First-principles data

Sc-Zr-Ru-Ir compound ScZrRuIr (F-43m, No. 216), hafnium on the scandium site (Hf<sub>Sc</sub>), site fraction 1/8 | DFT (r2SCAN) | density of states within about 0.4 eV of the Fermi level: 0.405 states/eV per atom
Ba<sub>2</sub>CoSi<sub>2</sub>O<sub>7</sub> (C2/c, No. 15), fluorine on the oxygen site (F<sub>O</sub>) (site 2 of 4), site fraction 1/28 | r2SCAN+rVV10 | calculated gap between filled and empty levels: 0.574 eV
lead tin selenide (Pb<sub>3</sub>SnSe<sub>4</sub>) (I4/mmm, No. 139) | hybrid DFT (HSE06) (remark: doubtful: it includes the strain energy of another functional's geometry) | energy of formation: -0.55 eV per atom
GaAl<sub>4</sub>P<sub>2</sub>As<sub>3</sub> (I-4m2, No. 119), neutral arsenic vacancy (V<sub>As</sub>) (site 2 of 2), 50-atom supercell | r2SCAN+D3(BJ) | net spin moment of the cell: 1 μB | largest spin moment on one atom: 0.070 μB
Mg-Y-Rh compound MgYRh (P31m, No. 157) | DFT (PBEsol) | density of states within about 0.4 eV of the Fermi level: 0.546 states/eV per atom
ordered WGe<sub>0.2</sub>Si<sub>1.8</sub> (I4mm, No. 107) | hybrid DFT (HSE06) | density of states within about 0.4 eV of the Fermi level: 0.072 states/eV per atom
Hf-Ir-Co compound Hf<sub>2</sub>IrCo<sub>2</sub> (P4/mbm, No. 127), (100) surface plane, d<sub>slab</sub> = 9.9 Å | DFT (PBEsol) | work function: 3.67 eV
silver copper oxide (AgCuO<sub>2</sub>) (P2<sub>1</sub>/c, No. 14), (010) surface plane, d<sub>slab</sub> = 6.5 Å | r2SCAN+D4+SOC | electron affinity: 5.14 eV
stishovite (silica) (P4<sub>2</sub>/mnm, No. 136) | DFT (r2SCAN) | shear modulus (Hill average): 228.1 GPa | Young's modulus (Hill average): 550.3 GPa | elastic constant C11: 457.5 GPa | elastic constant C12: 205.9 GPa | elastic constant C13: 194.1 GPa | elastic constant C33: 768.1 GPa [expt.: shear modulus 220 GPa (stishovite, 298 K, Voigt-Reuss-Hill average), Young's modulus 536.16 GPa (stishovite, 298 K, isotropic aggregate average from single-crystal elastic constants), C11 453 GPa (stishovite (rutile structure), 298 K), C12 207 GPa (stishovite, Brillouin scattering), C13 192 GPa (single crystal, Brillouin scattering), C33 776 GPa (stishovite (rutile structure), 298 K)]
YZr2Ga9 (P4/mmm), neutral Ga vacancy (site 3 of 4), 24-atom cell, from the pure elements | r2SCAN+SOC (remark: doubtful: it includes the strain energy of another functional's geometry) | defect formation energy: 0.64 eV
barium cobalt rhodium germanide (BaCoRhGe<sub>2</sub>) (I-4m2, No. 119) | PET-OMat-S (machine-learned potential) | elastic constant C44: 40.59 GPa | Poisson's ratio (Hill average): 0.267 | longitudinal speed of sound in a polycrystal: 3.885 km/s | transverse speed of sound in a polycrystal: 2.189 km/s | elastic Debye temperature: 262.1 K
cesium chromium telluride (CsCrTe<sub>2</sub>) (C2/m, No. 12) | DFT (r2SCAN) | shear modulus (Hill average): 20.75 GPa | Young's modulus (Hill average): 51.72 GPa | largest spin moment on one atom: 3.410 μB | Poisson's ratio (Hill average): 0.246 | longitudinal speed of sound in a polycrystal: 3.337 km/s | transverse speed of sound in a polycrystal: 1.936 km/s